Calculated properties

Experimentally, IIn (Cmcm) has a formation enthalpy of -116.3 kJ/mol, or -0.6027 eV/atom (298 K). r2SCAN+rVV10, corrected for spin-orbit coupling predicts that IIn (Cmcm) has a ΔHf of -0.51 eV/atom.
In experiments on MgMoO4 (C2/m), the formation enthalpy is -1400 kJ/mol (298 K, Kubaschewski's thermochemical tables). PET-OMATPES (a learned potential that was trained on r2SCAN), at its own relaxed structure and not DFT's predicts that beta-MgMoO4 (C2/m) has a ΔHf of -2.48 eV/atom.
HSE06+D3 predicts that AlNbNi2 (Fm-3m) has a ΔHf of -0.49 eV/atom.
PBE+D3 gives Ce7Ni3 (P6_3mc) (remark: it relaxed far from the starting structure) a ΔHf of -0.11 eV/atom.
PBE gives Heusler GaMnRu2 a ΔHf of -0.24 eV/atom.
In experiments on CuFe2O4 (phase not stated), the formation enthalpy is -231.35 kcal/mol, or -1.4332 eV/atom (298 K). r2SCANh predicts that inverse spinel CuFe2O4 (Imma) has a ΔHf of -1.52 eV/atom.
As measured, ThS (Fm-3m) has a formation enthalpy of -94.5 kcal/mol (single crystal, 298 K). r2SCAN+rVV10 gives ThS (Fm-3m) a ΔHf of -2.08 eV/atom.
Experimentally, BaF2 (Fm-3m) has a formation enthalpy of -287.9 kcal/mol (298 K). LDA gives cubic BaF2 (Fm-3m) a ΔHf of -4.12 eV/atom.
In experiments on ReSi (P213), the formation enthalpy is -52.7 kJ/mol (cubic, 298 K, uncertainty 20.9 kJ/mol). PET-MAD (a learned potential that was trained on r2SCAN), at its own relaxed structure and not DFT's predicts that FeSi-type ReSi has a ΔHf of -0.28 eV/atom.
HSE06+D3 predicts that Nb3Au (Pm-3n) has a ΔHf of -0.12 eV/atom.
r2SCAN+rVV10 gives delta′-LiAl3 (Pm-3m) a ΔHf of -0.08 eV/atom.
r2SCAN+rVV10, corrected for spin-orbit coupling gives (NH4)6Sb4(SO4)3F12 (P3) a ΔHf of -1.34 eV/atom.
When PdSn2 (I41/acd) is measured, the formation enthalpy is -150 kJ/mol, or -0.518 eV per atom (at 300 K, by direct drop calorimetry). PET-MAD (a learned potential that was trained on r2SCAN), at its own relaxed structure and not DFT's predicts that alpha-PdSn2 has a ΔHf of -0.33 eV/atom.
PBE gives Ag4V2O7 (Pbca) (remark: it relaxed far from the starting structure) a ΔHf of -1.32 eV/atom.
SCAN gives BaHgS2 (Pmc21) a ΔHf of -1.38 eV/atom.
Measurements on BaZrO3 (Pm-3m) find a formation enthalpy of -1779 kJ/mol (cubic perovskite, powder, 298.15 K, bomb calorimetry). PET-OMat (a learned potential that was trained on PBE), at its own relaxed structure and not DFT's predicts that cubic BaZrO3 (Pm-3m) has a ΔHf of -3.28 eV/atom.